First-principles data

Experiment gives unstrained CdTe (F-43m) a volume of 34.01 Å³/atom (diffraction). Calculations on zinc blende cadmium telluride ((001) in-plane biaxial strain of -1.5%) with r2SCAN yield a volume of 34.9 Å³ per atom. With HSE06, we obtain for monoclinic YGa₂AlO₆ (Cm, No. 8) (lattice parameters set to InGa₂AlO₆ values) a theoretical smallest direct gap of 5.070 eV. Calculations on tetragonal PbZrO₂Br₂ (P4mm, No. 99) with vdW-DF-cx (remark: doubtful: it includes the strain energy of another functional's geometry) yield a formation energy of -2.32 eV per atom. Calculations on a sheet of ZrTiSe4 (+1.6% biaxial strain in its plane) with r2SCAN yield an ionization potential of 5.83 eV. With r²SCAN+rVV10, we obtain for trigonal RuCoNiSi₆ (P3m1, No. 156) a density of states within about 0.2 eV of the Fermi level of 0.295 states/eV per atom. Calculations on ZrPd5 (F-43m) with PET-OMat-S (machine-learned potential) yield a lowest optical phonon at the zone centre (negative if imaginary) of -48.61 cm⁻¹. Calculations on Fe6PtPd5 (P4/mmm) (-2.4% uniaxial strain along [100], other dimensions held) with PBE yield a density of states within about 0.4 eV of the Fermi level of 0.743 states/eV per atom, a spin polarisation near the Fermi level of -55.04 %, a largest spin moment on one atom of 2.910 μB and a uniaxial stress, positive in tension of -8.918 GPa. With PET-OMat-S (machine-learned potential), we obtain for hexagonal tin monophosphide (P6₃/mmc, No. 194) (NiAs-type before relaxation) a formation energy of 0.08 eV per atom.